First-principles data

Formula & Symmetry & System & Functional & Result & measured \\
\hline
B$_2$C$_2$HgLi & P-3m1, No. 164 & - & r2SCAN+rVV10 & N(E) within ~0.2 eV of E$_F$ 0.226 states/eV per atom & - \\
Bi$_2$O$_2$Te & R-3m, No. 166 & on the lattice of Bi2O2Se & r2SCAN+D4 & N(E) within ~0.2 eV of E$_F$ 0.138 states/eV per atom & - \\
Ni & Fm-3m & -0.5% biaxial strain in the (111) plane & GGA-PBEsol & N(E) within ~0.2 eV of E$_F$ 1.634 states/eV per atom; mean Fermi speed 2.858 10⁵ m/s; spin polarisation of the electronic states near the Fermi level -79.29 %; maximum local spin moment 0.615 μ_B; energy relative to the unstrained structure 0.844 meV atom⁻¹; average in-plane normal stress (+ tensile, − compressive) -2.487 GPa & unstrained Ni (fcc, Fm-3m): ordered moment = 0.6 μB (for Ni, 0 K, neutron diffraction) \\
Bi & Im-3m & - & rSCAN & N(E) within ~0.2 eV of E$_F$ 0.635 states/eV per atom; mean Fermi speed 13.92 10⁵ m/s & - \\
AsSiW & P4/nmm, No. 129 & - & GGA-PBE & N(E) within ~0.2 eV of E$_F$ 0.523 states/eV per atom; G$_{Hill}$ 81.77 GPa; VRH-averaged elastic modulus E 211.1 GPa; C$_{11}$ 228.7 GPa; C$_{12}$ 145.6 GPa; C$_{13}$ 122.0 GPa & - \\
zirconium titanium silicide Zr$_3$TiSi$_4$ & Pm, No. 6 & -1% uniaxial strain along [010] & GGA-PBEsol & N(E) within ~0.2 eV of E$_F$ 0.288 states/eV per atom; energy relative to the unstrained structure 1.153 meV atom⁻¹; axial stress under uniaxial loading (tensile positive) -1.990 GPa & - \\
zirconium titanium nitride Zr$_2$Ti$_3$N$_5$ & C2/m, No. 12 & - & GGA-PBEsol & N(E) within ~0.2 eV of E$_F$ 0.401 states/eV per atom & - \\
Co4N & Pm-3m & +0.8% uniaxial strain along [111] & GGA-PBEsol & N(E) within ~0.2 eV of E$_F$ 1.349 states/eV per atom; spin polarisation of the electronic states near the Fermi level -78.86 %; maximum local spin moment 1.900 μ_B; energy relative to the unstrained structure 0.464 meV atom⁻¹; axial stress under uniaxial loading (tensile positive) 1.861 GPa & Co4N (Pm-3m): ordered moment = 1.75 μB (film, for Co, 17 K, polarised neutron reflectivity at 0.5 T) \\